Simulation summary

GGA-PBEsol run on CoNiCu8 (P2/m, #10) finished: longitudinal sound velocity vl (polycrystalline) = 5.382 km/s, polycrystalline transverse sound velocity = 2.705 km/s, θD from elastic constants = 404.8 K
GGA-PBEsol run on SrMg2In3Pd2 (Cm, #8) finished: longitudinal sound velocity vl (polycrystalline) = 3.708 km/s, polycrystalline transverse sound velocity = 1.830 km/s, θD from elastic constants = 217.0 K
r²SCAN run on Ba2MgTeO6 (Fm-3m) finished: longitudinal sound velocity vl (polycrystalline) = 6.033 km/s, polycrystalline transverse sound velocity = 3.533 km/s, θD from elastic constants = 490.8 K
PET-MAD-S 1.6+D3(BJ) (machine-learned potential) run on MgNbOsGa (F-43m, #216) finished: longitudinal sound velocity vl (polycrystalline) = 5.473 km/s, polycrystalline transverse sound velocity = 2.864 km/s, θD from elastic constants = 384.8 K
Tersoff (force field) run on Si7C5 (P31m) finished: longitudinal sound velocity vl (polycrystalline) = 15.60 km/s, polycrystalline transverse sound velocity = 10.50 km/s, θD from elastic constants = 1510 K
PET-OMat-S (machine-learned potential) run on LiLaScCd (F-43m) finished: longitudinal sound velocity vl (polycrystalline) = 3.501 km/s, polycrystalline transverse sound velocity = 1.697 km/s, θD from elastic constants = 191.4 K
PET-OMAD-S (machine-learned potential) run on In4NSb2As (Pmm2, #25) finished: longitudinal sound velocity vl (polycrystalline) = 3.643 km/s, polycrystalline transverse sound velocity = 1.764 km/s, θD from elastic constants = 196.1 K
PET-OMAD-S (machine-learned potential) run on TiSe2 (Fd-3m, #227) finished: longitudinal sound velocity vl (polycrystalline) = 3.857 km/s, polycrystalline transverse sound velocity = 2.159 km/s, θD from elastic constants = 259.7 K [measured: TiSe2 (hexagonal layered, charge density wave state, P-3m1): Debye temperature 220 K (ceramic, calorimetric, low-temperature heat capacity fit)]
GGA-PBEsol run on Ba3Sr5Si16 (Pm) finished: longitudinal sound velocity vl (polycrystalline) = 4.176 km/s, polycrystalline transverse sound velocity = 2.361 km/s, θD from elastic constants = 263.9 K
SevenNet-0 (machine-learned potential) run on AlGa3PAsSb2 (Pm, #6) finished: longitudinal sound velocity vl (polycrystalline) = 4.026 km/s, polycrystalline transverse sound velocity = 2.026 km/s, θD from elastic constants = 228.9 K
GGA-PBEsol run on CaMg2Y3Te3Se3 (Cm) finished: longitudinal sound velocity vl (polycrystalline) = 4.373 km/s, polycrystalline transverse sound velocity = 2.467 km/s, θD from elastic constants = 279.1 K
GGA-PBEsol run on Fe3PtPd2 (Cmmm, #65) finished: longitudinal sound velocity vl (polycrystalline) = 5.270 km/s, polycrystalline transverse sound velocity = 2.814 km/s, θD from elastic constants = 395.3 K